Calculated properties

Task: estimate the DFT-PBEsol result for chromium incorporated on the silicon sublattice (Cr_Si) in hexagonal silica (P6_322) (substitution level 1/12).
Answer: net spin moment of the cell 2 μB and largest spin moment on one atom 1.519 μB

Q: What does MS-B86bl give for monoclinic TiZrHfSe6 (Cm) (remark: doubtful: it includes the strain energy of another functional's geometry)?
A: The energy of mixing from Zr2TiSe6 and Hf2TiSe6 in the C2/m structure is 0.100 meV/atom.

Task: estimate the DFT-PBEsol result for a neutral arsenic vacancy defect (Vac_As) (site 3 of 3) in tetragonal AlGa6As5Sb2 (I-4m2) (28-site supercell) (remark: doubtful).
Answer: net spin moment of the cell 0.403 μB and largest spin moment on one atom 0.043 μB

Task: estimate the SG4 result for a neutral vanadium vacancy defect (Va_V) (6-fold site) in rhombohedral W2V11 (R-3m) (52-site supercell).
Answer: density of states within about 0.4 eV of the Fermi level 1.073 states/eV per atom

Task: estimate the PBEsol+SOC result for a (001) film of MoPt2 (about 12 Å thick).
Answer: density of states within about 0.2 eV of the Fermi level 0.831 states/eV per atom

Q: What does hybrid DFT (HSE06) give for the (10-11) surface of Ir3Cu2 (R-3m) (9.2 Å film) (remark: doubtful: it includes the strain energy of another functional's geometry)?
A: The surface energy is 2.58 J/m2.

Task: estimate the PET-OMat-S (machine-learned potential) result for neutral antisite antimony on the indium sublattice (Sb_In) (site 3 of 3) in orthorhombic Al2In3AsSb4 (Imm2) (30-atom host supercell, chemical potentials taken from the elemental phases).
Answer: formation energy 1.28 eV

Task: estimate the DFT (r2SCAN) result for Mg2CdHgTe4 (P3m1).
Answer: mean electron effective mass 0.11 m_e

Task: estimate the hybrid DFT (HSE06) result for beryllium incorporated on the bismuth sublattice (Be_Bi) in rhombohedral TaBiBa2O6 (substitution level 1/4) (remark: doubtful: the run may have ended in a false, metastable or unconverged electronic or spin state).
Answer: calculated widest gap near the Fermi level 3.526 eV, calculated gap between filled and empty levels 0.000 eV, net spin moment of the cell 0.250 μB and largest spin moment on one atom 0.018 μB
In experiments on TaBiBa2O6 (R-3), the band gap is 3.2 eV (film, 40 nm, optical absorption).

Task: estimate the BEEF-vdW result for a neutral ruthenium vacancy defect (Vac_Ru) (9-fold site) in tetragonal Ru4NbY3 (P4/mmm) (32-site supercell).
Answer: density of states within about 0.4 eV of the Fermi level 0.648 states/eV per atom

Task: estimate the r2SCAN+SOC result for a (110)-oriented surface of tetragonal In5Y4Ba (P4/mmm) (10.7-Å-thick slab).
Answer: density of states within about 0.2 eV of the Fermi level 0.662 states/eV per atom

Task: estimate the hybrid DFT (HSE06) result for the (10-10) surface of SrRuGe3 (P63/mmc) (10.6 Å film).
Answer: density of states within about 0.2 eV of the Fermi level 0.459 states/eV per atom

Q: What does DFT-PBEsol give for a (100)-oriented surface of orthorhombic silver metagermanate (Cmc2_1) (14.5-Å-thick slab)?
A: The ionization energy is 5.60 eV.

Q: What does DFT (r2SCAN) give for iodine incorporated on the tellurium sublattice (I_Te) (site 3 of 4) in trigonal Hg3SeTe2 (P3m1) (substitution level 1/16)?
A: The substitution energy is -0.19 eV.

Q: What does HSE06@PBE give for a film with its surfaces parallel to the (010) planes of KCNS (approximately 13 Å thick, with Se on the outermost S sites)?
A: The calculated band gap is 5.14 eV.

Task: estimate the DFT-PBEsol result for the neutral lanthanum self-interstitial (La_i) in tetragonal Ir2Hf2La (I4/mmm) (25-atom host supercell, chemical potentials taken from the elemental phases).
Answer: formation energy 2.96 eV

Q: What does DFT-PBEsol give for a (001)-oriented surface of orthorhombic ZnMgS2 (Pnma) (13.7-Å-thick slab)?
A: The ionization energy is 5.85 eV.

Q: What does hybrid DFT (HSE06) give for monoclinic SnCdK2S4 (C2)?
A: The formation energy is -0.96 eV/atom.

Task: estimate the vdW-DF-C09 result for Ta substituting for Nb (site 3 of 3) in Nb5Ru6Pt (C2/m) (1 in 10) (remark: doubtful: it includes the strain energy of another functional's geometry).
Answer: substitution energy -0.31 eV

Q: What does rev-vdW-DF2 give for a (101)-oriented surface of tetragonal Ag2Au4Ca (I4/mmm) (12.8-Å-thick slab)?
A: The work function is 4.88 eV.

Task: estimate the DFT (r2SCAN) result for a (10-10)-oriented surface of hexagonal SnPd2Y (P6_3/mmc) (3.9-Å-thick slab).
Answer: surface energy 1.57 J/m2

Q: What does DFT (r2SCAN) give for a (11-20)-oriented surface of hexagonal ZnAuRh2Ba4 (P-6m2) (6.8-Å-thick slab) (remark: doubtful)?
A: The density of states within about 0.2 eV of the Fermi level is 0.622 states/eV per atom.

Q: What does WC give for Lu substituting for La in SrLaAuIn (F-43m) (1 in 8)?
A: The density of states within about 0.4 eV of the Fermi level is 0.668 states/eV per atom.

Q: What does DFT-PBEsol give for a neutral Y vacancy in YBiO2F2 (P-4m2) (24-atom cell)?
A: The net spin moment of the cell is 1 μB and the largest spin moment on one atom is 0.142 μB.

Task: estimate the DFT (LDA) result for phosphorus incorporated on the selenium sublattice (P_Se) (6-fold site) in rhombohedral As8Se3 (R-3m) (substitution level 1/12).
Answer: density of states within about 0.4 eV of the Fermi level 0.128 states/eV per atom

Task: estimate the AM05 result for hafnium incorporated on the calcium sublattice (Hf_Ca) in monoclinic calcium tungstate (C2/c) (substitution level 1/4) (remark: doubtful: the moment doesn't fit the electron count, so bands are partly filled on this k-mesh).
Answer: net spin moment of the cell 1.108 μB and largest spin moment on one atom 0.762 μB

Task: estimate the DFT (r2SCAN) result for a neutral Cu-on-Pd antisite (site 2 of 2) in Pd3Cu3Sn2 (Pmm2) (32-atom cell).
Answer: density of states within about 0.4 eV of the Fermi level 0.339 states/eV per atom

Q: What does DFT-PBEsol give for neutral antisite arsenic on the phosphorus sublattice (As_P) (site 1 of 2) in monoclinic Ga3P2As (Cc) (36-atom host supercell, chemical potentials taken from the elemental phases)?
A: The formation energy is 0.22 eV.

Task: estimate the DFT (r2SCAN) result for tantalum incorporated on the gallium sublattice (Ta_Ga) in NaCl-type gallium nitride (substitution level 1/27).
Answer: substitution energy -0.03 eV

Q: What does WC give for a (10-10)-oriented surface of trigonal GaCo3Ti2 (P-3m1) (3.5-Å-thick slab) (remark: doubtful)?
A: The work function is 3.70 eV.

Task: estimate the hybrid DFT (HSE06) result for a neutral scandium vacancy defect (Vac_Sc) (next to 1 B and 5 Cl) in monoclinic Sc4BBrCl4 (C2/m) (30-atom host supercell, chemical potentials taken from the elemental phases) (remark: doubtful: it includes the strain energy of another functional's geometry).
Answer: formation energy 1.36 eV

Task: estimate the DFT (r2SCAN) result for Bi4SiGeO10 (Cm).
Answer: mean distance from Si to its 4 nearest neighbours 1.639 Å and mean distance from Ge to its 4 nearest neighbours 1.758 Å